Calculations on BiAsPI [P3m1] (on the lattice of BiSbPI) with PBE+D3(BJ) yield a density of states within about 0.4 eV of the Fermi level of 0.425 states/eV per atom.
With PBEsol, we obtain for Pd6Ge2Si [P-62c] a density of states within about 0.4 eV of the Fermi level of 0.236 states/eV per atom.
With r2SCAN, we obtain for Ta5W3C8 [R-3m] a density of states within about 0.4 eV of the Fermi level of 0.354 states/eV per atom.
Calculations on B2 CuZn with SCAN yield a density of states within about 0.4 eV of the Fermi level of 0.242 states/eV per atom.
Calculations on Fe2Co3PtNi6 [Pm] with optB88-vdW yield a density of states within about 0.4 eV of the Fermi level of 1.068 states/eV per atom, a spin polarisation near the Fermi level of -50.09 % and a largest spin moment on one atom of 2.775 μB.
With PBEsol, we obtain for CrGa4 [C2/m] (+2% biaxial strain in the (001) plane, other dimensions held) a density of states within about 0.4 eV of the Fermi level of 0.512 states/eV per atom and a largest spin moment on one atom of 2.811 μB.
With PBEsol, we obtain for TiAu [Pmma] (P = 9 GPa) a density of states within about 0.4 eV of the Fermi level of 1.033 states/eV per atom, a spin polarisation near the Fermi level of 4.85 % and a largest spin moment on one atom of 0.262 μB. As measured, TiAu (Pmma) has an ordered moment of 0.15 μB (for Ti, at 2 K, by neutron diffraction, on a polycrystal).
Calculations on La2Pd2ZnSn [Pc] (biaxially strained by +2.4% in the (100) plane) with PBEsol yield a density of states within about 0.4 eV of the Fermi level of 0.665 states/eV per atom, an energy relative to the unstrained cell of 0.812 meV/atom and a mean in-plane stress, positive in tension of 0.197 GPa.
Calculations on Lu2Zn17 [R-3m] (+1.6% biaxial strain in the (0001) plane) with PBEsol yield a density of states within about 0.4 eV of the Fermi level of 0.233 states/eV per atom, an energy relative to the unstrained cell of 4.889 meV/atom and a mean in-plane stress, positive in tension of 3.161 GPa.
With revPBE, we obtain for AuInGa4Se8 [F-43m] a density of states within about 0.4 eV of the Fermi level of 0.064 states/eV per atom.
With r2SCAN, we obtain for WSe3 [P6/mmm] a density of states within about 0.4 eV of the Fermi level of 0.668 states/eV per atom.
With TPSS, we obtain for TiTaC2 [P2/m] a density of states within about 0.4 eV of the Fermi level of 0.289 states/eV per atom.